First-principles data

formula; symmetry; functional; remark; theoretical band gap [eV]; measured
monoclinic LiAgSnS3; Cc, #9; r2SCAN+rVV10; -; 1.24; -
tetragonal Ra2NiPdH6; I4mm, #107; r2SCAN; -; 0.74; -
orthorhombic Nd3GaO6; Cmc2_1, #36; r2SCAN; 4f levels left out; 4.30; -
hexagonal ordered W0.5Mo0.5Se2; P-6m2, #187; HSE06; -; 1.63; W0.5Mo0.5Se2 (monolayer, P63/mmc): optical gap 1.57 eV (monolayer, 300 K, photoluminescence)
monoclinic LaY2IrCl3; P2_1/m, #11; r2SCAN; -; 0.00; -
cubic Na6MgCH4I8; F-43m, #216; HSE06; -; 4.62; -
monoclinic thallium tetrafluoroaluminate (TlAlF4); C2/c, #15; HSE06; -; 5.60; -
orthorhombic YNi; Cmcm, #63; PBE; -; 0.00; -
CsNaZrF6; F-43m; DD-r2SCANH with spin-orbit coupling; -; 13.08; -
orthorhombic SnP2Se6; Fdd2, #43; DD-r2SCANH with spin-orbit coupling; -; 2.04; -
orthorhombic tantalum oxyphosphate (TaO(PO4)); Imm2, #44; G0W0 with spin-orbit coupling; -; 5.72; -
monoclinic Ba3SrN2F2; Cm, #8; DD-r2SCANH with spin-orbit coupling; -; 2.71; -
trigonal Rb2PtC2; P-3m1, #164; HSE06; -; 1.81; -
Bi2IBr; C2/m; HSE06; -; 0.91; BiBr0.5I0.5 (alloy, C2/m): band gap 0.1 eV (77 K, laser ARPES on cleaved)
tetragonal NaSnF; P4/mmm, #123; r2SCAN+rVV10; -; 0.00; -
cubic CrSeI; F-43m, #216; HSE06; -; 1.44; -